Simulation summary

We ran M08-HX on triclinic Cu2SrSiS3Se (space group P1, #1) (+1.6% biaxial strain in (001), no Poisson relaxation) and found that its calculated Eg (direct) is 5.147 eV. We ran LDA on PbO (space group Pnma) (-3% biaxial strain in the (100) plane, other dimensions held) and found that its calculated Eg (direct) is 1.665 eV. Experimentally, unstrained PbO (P4/nmm) has a smallest direct gap of 2.84 eV (300 K, optical absorption). We ran LMBJ on BeIn2SiN4 (space group I-42m) and found that its calculated Eg (direct) is 2.300 eV. When Sr3Zn3BiAs2H3 (space group R3) (at 10 GPa) is calculated with r2SCAN, the calculated Eg (direct) is 1.800 eV.